DFT results

According to r2SCAN, Ca$_{3}$ZrO$_{5}$ (space group P6$_{3}$/mmc) has a net magnetization of 0.00 μ_B/atom.
According to r2SCAN+rVV10, Y2TaS5 (space group Pnma) (remark: the magnetic order is undecided) has a net magnetization of 0.12 μ_B/atom.
At the r2SCAN level, Ho$_{3}$Ru$_{3}$InGa$_{8}$ (space group Pm$\bar{3}$m) shows a modulus of rigidity of 66 GPa and a Young modulus of 169 GPa.
At the r2SCAN+rVV10 level, SrI2 (space group Pbca) shows an average volume per atom of 41.2 Å³/atom. Experiment gives it a volume of 41.45 Å³/atom (diffraction).
According to r2SCAN+rVV10, Hg$_{3}$AsS$_{4}$Cl(10$\bar{1}$3) surface (space group P6$_{3}$mc) has a γ$_{surf}$ of 0.41 J/m^2.
At the r2SCAN level, chalcopyrite zinc germanium nitride (spin polarisation off) shows a mass density of 6.09 g/cm^3 and a crystal binding energy relative to isolated atoms of 4.06 eV/atom.
According to r2SCAN+rVV10, Ti$_{3}$AlP$_{4}$ (space group Pm) has a net magnetization of 0.00 μ_B/atom.
At the r2SCAN level, Hf$_{2}$Ta$_{3}$Sn$_{4}$ (space group Fmmm) (spin polarisation off) shows a formation enthalpy of -0.12 eV/atom.